Calculated properties

## CoAlCl6, neutral V_Al defect in a sheet, simulation box of 32 atoms
DFT (r2SCAN) results
remark: doubtful: the run may have ended in a false, metastable or unconverged electronic or spin state
electron affinity: 7.33 eV

## FeF2 (C2/m), (110) surface, 6.5 Å film
hybrid DFT (HSE06) results
remark: not the ground state
calculated band gap: 2.85 eV

## Hf2MnRh (P4/mmm), Cu_Mn defect, site fraction 1/8
r2SCAN+rVV10 results
substitution energy: 0.51 eV

## Nb3In (P4/mmm), (110) surface, 4.8 Å film
hybrid DFT (HSE06) results
calculated band gap: 0.00 eV
measured: bulk Nb3In (Pm-3n): band gap 0 eV (a metal, no gap)

## MgSn2As2 (R-3m), (11-20) slab, 8.1 Å thick film
rVV10 results
surface energy: 0.61 J/m2

## Co2NiAg (I4/mmm), (100) slab, 3.6 Å thick film
hybrid DFT (HSE06) results
remark: doubtful
work function: 4.21 eV

## Ti4Nb4Zn (I4/mmm), (100) slab, 18.7 Å thick film
hybrid DFT (HSE06) results
work function: 3.50 eV

## BaSr2TeS2 (Cc)
hybrid DFT (HSE06) results
volume: 32.7 Å³/atom

## Cu2Nb8O21 (C2/m)
DD-RSH-CAM results
calculated widest gap near the Fermi level: 3.281 eV
calculated gap between filled and empty levels: 3.281 eV
measured: band gap 1.65 eV (powder, UV-vis diffuse reflectance)

## ordered Hg0.4Zn0.6S0.6Se0.4 (R3m)
hybrid DFT (HSE06) results
calculated widest gap near the Fermi level: 0.881 eV
calculated gap between filled and empty levels: 0.881 eV

## ordered In0.2Al0.8P0.8As0.2 (R3m), (11-20) slab, 7.9 Å thick film
DFT (r2SCAN) results
electron affinity: 4.12 eV

## Y2CBr2 (R-3m), 2D slab, number of layers: 3
HSE06+D3 results
calculated smallest direct gap: 1.706 eV

## L12 Ni3Sn (Pm-3m), Zr substituting for Sn, 1 in 8
r2SCAN+SOC results
density of states within about 0.4 eV of the Fermi level: 0.736 states/eV per atom

## Ti3O4 (I4/mmm), N_O defect (4-fold site), site fraction 1/20
GFN1-xTB (tight binding) results
density of states within about 0.4 eV of the Fermi level: 1.849 states/eV per atom

## LaZnSi (P63/mmc), neutral C_i defect, simulation box of 36 atoms
MS1 results
density of states within about 0.4 eV of the Fermi level: 0.477 states/eV per atom

## ZrS (zirconium monosulfide) (P4/nmm), Li_Zr defect, Li doping level: 25%
DFT (r2SCAN) results
lattice constant a: 3.643 Å
lattice constant c: 5.346 Å
mean distance from the doped site to its 6 nearest neighbours: 2.591 Å
change in volume per atom: -1.442 %

## Bi4Sb2S2Te7 (P1), Sn substituting for Bi (site 3 of 4), 1 in 8
MACE-MPA-0+D3(BJ) (machine-learned potential) results
substitution energy: -0.04 eV

## ordered AlP0.25As0.25Sb0.5 (P3m1), (11-20) slab, 4.1 Å thick film
DFT-LDA results
calculated band gap: 1.69 eV

## CoPt4 (R-3m)
DFT (r2SCAN) results
elastic constant C13: 171.8 GPa
elastic constant C33: 360.8 GPa
elastic constant C44: 41.77 GPa
largest spin moment on one atom: 2.188 μB
Poisson's ratio (Hill average): 0.363
longitudinal speed of sound in a polycrystal: 4.307 km/s

## RbLiSnCl6 (P312), (11-20) slab, 9.7 Å thick film
hybrid DFT (HSE06) results
calculated band gap: 2.76 eV

## Ti4WIn3 (P4/mmm), neutral W-on-In antisite (13-fold site), 32-atom cell, from the pure elements
r2SCAN+SOC results
defect formation energy: 0.44 eV

## TaNb2Al9 (C2/m), (100) surface, 8.5 Å film
DFT (r2SCAN) results
mean distance to the nearest neighbour: 2.686 Å
distance between the film's outermost nuclei: 7.402 Å
shortest distance between two atoms: 2.624 Å

## MgZrSe2 (P63/mmc)
DFT-LDA results
remark: doubtful: the gap is so narrow that the bands may be inverted
hole mass (harmonic mean over directions): 0.343 m_e

## FeNbF6 (Fm-3m), neutral Fe vacancy, 32-atom cell, from the pure elements
r2SCAN+rVV10 results
remark: doubtful: the run may have ended in a false, metastable or unconverged electronic or spin state
defect formation energy: -0.63 eV

## SrCu (Pnma), neutral Sr_i defect, simulation box of 32 atoms
HSE12 results
density of states within about 0.4 eV of the Fermi level: 0.458 states/eV per atom

## In3SbSe2 (I4/mmm)
r2SCAN+SOC results
remark: doubtful
density of states within about 0.4 eV of the Fermi level: 0.274 states/eV per atom

## Ge2Bi2S5 (P-3m1), 2D slab, 1L
DFT-LDA results
remark: doubtful: it includes the strain energy of another functional's geometry
energy of formation: -0.36 eV/atom

## VPt3Zn2, (110)-oriented film, t_film ≈ 8 Å, surface ∥ parent {110}_tet, Au replacing the outermost Pt
DFT (PBEsol) results
work function: 4.90 eV

## PuTa2Rh9 (P-3m1)
DFT (r2SCAN) results
volume: 15.0 Å³/atom

## Sc6SiTe5 (C2/m), (010) surface, 12.2 Å film
DFT (PBEsol) results
density of states within about 0.2 eV of the Fermi level: 0.681 states/eV per atom

## Ba2MgH6 (Fm-3m), (111) slab, 13.8 Å thick film
hybrid DFT (HSE06) results
surface energy: 0.27 J/m2

## γ′-TaCo3, Be_Co defect, site fraction 1/24
DFT (r2SCAN) results
substitution energy: 0.01 eV